| Compound | Space group | Theory | Result | experimental value |
|---|---|---|---|---|
| GaSb (gallium(III) antimonide) | P6₃/mmc | PBE | density 6.471 g/cm³; mean distance to the nearest neighbour 2.911 Å; lattice constant a 4.003 Å; lattice constant c 7.081 Å; shortest distance from Ga to another atom 2.911 Å | GaSb (F-43m): density 5.619 g/cm³ (single crystal, 293 K) |
| alpha-dicobalt silicide | - | PBEsol | density 7.884 g/cm³; mean distance to the nearest neighbour 2.281 Å; lattice constant a 4.804 Å; lattice constant b 3.671 Å; lattice constant c 6.971 Å; mean distance from the Co site to its 13 nearest neighbours 2.488 Å | density 7.42 g/cm³ (α (orthorhombic)), a = 4.918, b = 3.738, c = 7.109 Å (diffraction, on the paper's own axes) |
| Ta₂Zr₃CN₄ | Amm2 | PBEsol | density 10.04 g/cm³; mean distance to the nearest neighbour 2.245 Å; lattice constant a 2.879 Å; lattice constant b 3.046 Å; lattice constant c 26.53 Å; mean distance from the Zr site to its 6 nearest neighbours 2.304 Å | - |
| rutile germanium oxide | - | PBEsol | density 6.143 g/cm³; mean distance to the nearest neighbour 1.885 Å; lattice constant a 4.426 Å; lattice constant c 2.887 Å; shortest distance from Ge to another atom 1.885 Å | density 6.286 g/cm³ (rutile, 293 K, X-ray), a = 4.39, c = 2.86 Å (rutile) |